Computed values

Experiment gives YNiC2 (Cm) a Debye temperature of 582 K (calorimetric, relaxation calorimetry). At the BEEF-vdW level, YNiC2 [Amm2, No. 38] shows a compressional wave velocity vp of 6.89 km s⁻¹, a transverse speed of sound of 4.02 km s⁻¹ and a Debye temperature θD of 570 K.
Experimentally, GaS (P63/mmc) has a bulk modulus of 37 GPa. At the vdW-DF-cx level, 2H-gallium(II) sulfide shows a bulk modulus of 32 GPa.
In experiments on YbS (Fm-3m), the zone-centre TO phonon is 203 cm⁻¹ (77 K, IR). At the DFT-PBE level, NaCl-type ytterbium monosulfide (remark: without LO-TO splitting) shows a highest-frequency Γ mode without LO–TO splitting of 215 cm-1.
Experimentally, Tm2CdS4 (Fd-3m) has an optical gap of 2.4 eV (spinel, approximate, optical absorption). At the DFT-PBE level, Tm2CdS4 thiospinel (remark: 4f levels left out) shows a theoretical bandgap of 1.2 eV.
At the revPBE level, lithium metagermanate (Li2GeO3) [Cmc21, No. 36] shows a second-order elastic constant C33 of 118 GPa, a second-order elastic constant C44 of 49.3 GPa and a second-order elastic constant C66 of 34.5 GPa.
Measurements on TiNiSn (F-43m) find a = 5.94 Å (half-Heusler). At the DFT-HSE06 level, half-Heusler TiNiSn [F-43m] shows a cell parameter a of 5.884 Å.
Experimentally, Ga2Se3 (phase not stated) has a formation enthalpy of -406 kJ/mol (298 K, emf cell). According to r2SCAN+D4, β-gallium(III) selenide has an E_f of -0.7 eV per atom.
According to vdW-DF2, Nb4AlC3 MAX phase has an E_f of -0.5 eV per atom.